How well do first-principles methods describe HoNiSb (F-43m)?

### Band gap
| source | value | notes |
|---|---|---|
| expt. | 0.15 eV | thermal activation gap |
| r2SCAN | 0.00 eV | calculated |
| HSE03 | 0.00 eV | calculated |
| r2SCAN+U, with Ho³⁺ and U = 5 eV, on the r2SCAN structure | 0.22 eV | calculated |
| PBEsol | 0.00 eV | calculated |
| PBE | 0.00 eV | calculated |

### Lattice constant a
| source | value | notes |
|---|---|---|
| expt. | 6.262 Å | MgAgAs type (half-Heusler) |
| expt. | 6.29 Å | diffraction |
| PBEsol | 6.236 Å | calculated |
| rVV10 | 6.38 Å | calculated |
| RPBE | 6.394 Å | calculated |
| MS2 | 6.239 Å | calculated |
| PBE0 | 6.282 Å | calculated |
| AM05 | 6.237 Å | calculated |
| r2SCAN | 6.286 Å | calculated |
| HSE06 | 6.283 Å | calculated |
| optB86b-vdW | 6.285 Å | calculated |
| vdW-DF2 | 6.511 Å | calculated |
| BEEF-vdW | 6.363 Å | calculated |
| LDA | 6.171 Å | calculated |
| PBE+D3 | 6.254 Å | calculated |
| revPBE | 6.377 Å | calculated |

### Volume
| source | value | notes |
|---|---|---|
| expt. | 20.46 Å³/atom | diffraction |
| expt. | 20.74 Å³/atom | diffraction |
| r2SCAN0 | 20.44 Å³/atom | calculated |
| HSE06+D3 | 19.63 Å³/atom | calculated |
| r2SCAN | 20.71 Å³/atom | calculated |
| B3LYP | 21.61 Å³/atom | calculated |
| vdW-DF-cx | 20.39 Å³/atom | calculated |
| BLYP | 22.32 Å³/atom | calculated |
| PBE | 21.17 Å³/atom | calculated |
| PBE+D3 | 20.38 Å³/atom | calculated |
| BEEF-vdW | 21.47 Å³/atom | calculated |
| PBE0 | 20.66 Å³/atom | calculated |
| LDA | 19.58 Å³/atom | calculated |
| HSE06 | 20.67 Å³/atom | calculated |
| LAK | 21.64 Å³/atom | calculated |
| PBEsol | 20.2 Å³/atom | calculated |